{"formula": "WSe2 with 20% WS2, doped with 10^20.7 cm⁻³ Nb, grown at 1100 °C with anion share 0.8", "xc": "VASP (PBEsol with hybrid band edges)", "log10 of the free hole concentration p in cm⁻³": 20.70, "acceptor ionization energy [eV]": 0.149, "supersaturation (μ − μ_sat) [eV]": -0.0232}
{"formula": "Hg2PCl2", "sg": "C2/m", "xc": "r²SCAN+rVV10", "shallow-donor binding energy in the hydrogenic effective-mass approximation [meV]": 13.19, "aB* of a hydrogen-like donor [angstrom]": 24.4, "effective static dielectric constant seen by a point charge": 22.3}
{"formula": "SrAl2B2O7", "sg": "Cmcm", "xc": "r2SCAN", "net spin moment [μB/atom]": 0.00}
{"formula": "Al-doped 4H-SiC (10^20.7 cm⁻³) grown at 2200 °C with an anion share of 1", "xc": "HSE06 defect energies in mass action", "log10 of the free hole concentration p in cm⁻³": 20.36, "supersaturation (μ − μ_sat) [eV]": 0.460}
{"formula": "Cu3CsS2", "sg": "P-3m1, trigonal", "xc": "HSE06", "calculated minimum direct band gap [eV]": 2.87}
{"formula": "Ni2Pr2I", "sg": "P63/mmc, hexagonal", "xc": "r2SCAN", "average volume per atom [Å³/atom]": 25.4}
{"formula": "CaF2-type uranium dinitride", "xc": "r²SCAN+rVV10", "average volume per atom [Å³/atom]": 12.1, "experimental value": "volume 12.40 Å³/atom (diffraction)"}
{"formula": "monoclinic Pt3Si", "xc": "r2SCAN", "average volume per atom [Å³/atom]": 14.9}
{"formula": "cadmium-doped GaP (doping level 1×10¹⁷/cm³, strain +0.32%)", "xc": "VASP (r²SCAN)", "remark": "the next with an even envelope", "spacing to the next energy level [meV]": 17.9}
{"formula": "RuBa2", "sg": "Fm-3m, cubic", "case": "no spin", "xc": "r²SCAN+rVV10", "E_f [eV atom⁻¹]": 0.43}
{"formula": "Al2SrSe4", "sg": "Cccm, orthorhombic", "xc": "PBEsol ΔSCF, scaled to measurement", "estimated lowest 4f→5d absorption energy of Ce³⁺ [eV]": 3.19}
{"formula": "Ba–O in 10 nm of Ga20In16N36", "xc": "VASP (HSE06 on PBE+U geometries)", "defect energy level relative to the valence band maximum [eV]": 0.6584, "e⁻ capture barrier [eV]": 0.251, "log10 of the Shockley–Read–Hall lifetime [s]": -7.47, "log10 of the internal quantum efficiency (IQE) at 10 A/cm² [%]": 0.453}
{"formula": "CaP3O8F", "sg": "P21", "xc": "a calculation of Ce³⁺'s light (PBEsol ΔSCF and a learned potential's force constants)", "bandwidth of each component of the Ce³⁺ emission doublet at 300 K [meV]": 152}
{"formula": "Be2MgN2", "sg": "P-3m1, trigonal", "xc": "HSE06+D3", "E_f [eV atom⁻¹]": -1.25}
{"formula": "NbTlF6", "sg": "R-3, rhombohedral", "xc": "r2SCAN", "ρ [g/cm³]": 5.27, "energy above the lowest-energy combination of other phases [meV per atom]": -46, "cohesion energy [eV atom⁻¹]": 4.82}
{"formula": "AlPtCa", "sg": "Pnma, orthorhombic", "xc": "r2SCAN", "ρ [g/cm³]": 7.29, "cohesion energy [eV atom⁻¹]": 4.82, "Fermi-level density of states [per eV per atom]": 0.42}